{"formula": "MgHg2Zn2Te5", "sg": "R3m, no. 160", "xc": "r²SCAN+D3(BJ)-ATM", "calculated VBM–CBM gap [eV]": 0.65}
{"formula": "LuInAl2O6", "sg": "P-3m1, no. 164", "xc": "GGA-PBEsol", "remark": "without LO-TO splitting", "highest phonon wavenumber at q = 0 (without LO–TO splitting) [cm^-1]": 791}
{"formula": "AlGaTe3", "sg": "Cc", "case": "-1% biaxial strain in the (100) plane", "xc": "r²SCAN", "mean atomic volume [Å^3/atom]": 32.0}
{"formula": "HfTi2Se6", "sg": "R-3, no. 148", "xc": "HSE06+D3(BJ)", "formation energy per atom [eV per atom]": -1.35}
{"formula": "hcp Rh", "sg": "P63/mmc", "case": "at 4 GPa", "xc": "r²SCAN", "(V − V_0)/V_0 [%]": -1.373}
{"formula": "MgNiGa", "sg": "I4mm, no. 107", "xc": "HISS", "calculated VBM–CBM gap [eV]": 0.00}
{"formula": "Cs2SnF3Br", "sg": "I4mm, no. 107", "xc": "r²SCAN+D3(BJ)", "remark": "doubtful: it includes the strain energy of another functional's geometry", "formation energy per atom [eV per atom]": -2.52}
{"formula": "Sn2SiGe3", "sg": "Cm, no. 8", "xc": "GGA-PBEsol", "minimum optical phonon frequency ω_min at the Γ point (imaginary modes negative) [cm^-1]": 58.37, "orientation-averaged phonon thermal conductivity at room temperature [W/(m K)]": 19.63, "average κ_L at room temperature (isotopically pure) [W/(m K)]": 21.35}
{"formula": "CoSi", "sg": "C2/m", "xc": "GGA-PBEsol", "v_L (polycrystal) [km s⁻¹]": 7.482, "isotropic aggregate V_S [km s⁻¹]": 4.055, "θ_D from elastic constants [K]": 613.2, "experiment": "CoSi (P213): Debye temperature 625 K (single crystal, from elastic constants, from measured low-temperature elastic constants)"}
{"formula": "Y2Au3Si", "sg": "R-3m, no. 166", "xc": "GGA-PBEsol", "ρλ perpendicular to the c-axis [10⁻¹⁶ Ω m²]": 16.80, "c-axis resistivity–mean free path product [10⁻¹⁶ Ω m²]": 10.66, "Poisson's ratio ν_H in the Hill approximation": 0.338, "v_L (polycrystal) [km s⁻¹]": 3.965, "isotropic aggregate V_S [km s⁻¹]": 1.963, "θ_D from elastic constants [K]": 244.2}
{"formula": "γ-TiCu", "case": "-2.4% biaxial strain in the (100) plane", "xc": "GGA-PBEsol", "remark": "without LO-TO splitting", "highest phonon wavenumber at q = 0 (without LO–TO splitting) [cm^-1]": 320}
{"formula": "K2HgSe", "sg": "Fm-3m, no. 225", "xc": "r²SCAN", "CBM effective mass [m₀]": 0.40}